DFT results

1. SbRh3 [Pm-3m]: sX-LDA calculated E_gap 0.00 eV
2. boron nitride (BN) [Fmm2, orthorhombic]: GW (G0W0@HSE06) calculated E_gap 5.47 eV [measured: BN (hexagonal, P63/mmc): band gap = 6.4 eV (approximate)]
3. Na2PtI6 [R-3], -1.5% uniaxial strain along [11-20]: HLE16 calculated E_gap 1.03 eV
4. Mg2ScCu [I4/mmm]: HSE06 calculated E_gap 0.00 eV
5. ordered Ga₀.₅Al₀.₅N [R-3m, rhombohedral]: r2SCAN calculated E_gap 3.03 eV
6. SrZn5 [P6/mmm]: HSE06 calculated E_gap 0.00 eV
7. Na₃HgF₆ [R3, rhombohedral], 16 GPa: HSE06 (remark: doubtful: a missing or small moment may come from starting with too little spin, or none) calculated E_gap 0.00 eV
8. CdInPSe [R3m, rhombohedral]: LMBJ calculated E_gap 1.57 eV
9. SrNiCl6 [R-3m]: r2SCAN calculated E_gap 0.31 eV
10. CaF2 [Fm-3m], +1% uniaxial strain along [110]: r2SCAN+D4 calculated E_gap 8.03 eV [measured: unstrained CaF2 (Fm-3m): band gap = 12.0 eV (approximate value)]
11. Cr3Si [Pm-3n], -2.4% biaxial strain in the (001) plane: LDA calculated E_gap 0.00 eV [measured: unstrained Cr3Si (A15, Pm-3n): band gap = 0 eV (metallic, no gap)]
12. CuAl2Ga3O8 [R3m]: LDA calculated E_gap 0.00 eV
13. rock-salt magnesium selenide [Fm-3m, cubic], (001) biaxial strain, ε = -2%: QSGW calculated E_gap 3.50 eV [measured: unstrained MgSe (zincblende, F-43m): band gap = 4.0 eV]
14. SnMoS₄ [Cm, monoclinic]: HSE06 calculated E_gap 0.00 eV
15. ordered InSe₀.₅S₀.₅ [Cm, monoclinic]: HSE06+D3(BJ) calculated E_gap 1.86 eV
16. HgSb₂S₄ [C2/m, monoclinic]: r2SCAN+D3(BJ) calculated E_gap 1.38 eV
17. Mo₂NbIr [P4₂/mmc, tetragonal]: HSE06 calculated E_gap 0.00 eV
18. silicon carbide (SiC) [Imm2, orthorhombic], (001) biaxial strain, ε∥ = +3%, ε⊥ = 0: GFN1-xTB (tight binding) calculated E_gap 1.03 eV [measured: unstrained SiC (3C): band gap = 2.3 eV (indirect; same value listed for 0 K and room temperature)]
19. Tl₂ZnF₄ [I4/mmm, tetragonal]: HSE06 calculated E_gap 4.79 eV
20. LaCu₂Si [R-3m, rhombohedral], constrained to the LaNi₂Si lattice: HISS calculated E_gap 0.00 eV
21. AgZn2AlS4 [I-42m]: LDA calculated E_gap 1.86 eV
22. rock-salt strontium oxide, [111] axis strained uniaxially by -0.8%: M05 calculated E_gap 6.04 eV [measured: unstrained SrO (Fm-3m): band gap = 5.7 eV]
23. AlBSb2 [Pmn21]: M06-2X calculated E_gap 2.46 eV
24. ordered MgGe₀.₅Si₀.₅ [Amm2, orthorhombic]: HISS calculated E_gap 0.00 eV